Simulation summary

Q: What does DFT (PBEsol) give for FeNiZnPb (P4mm, tetragonal)?
A: The volume is 15 Å³/atom.

In the lab, Zn3MoN4 (Pmn21) shows a volume of 12.33 Å³/atom (295 K, diffraction).
Task: estimate the DFT (PBEsol) result for Zn$_3$MoN$_4$ (Pm, monoclinic).
Answer: volume 12 Å³/atom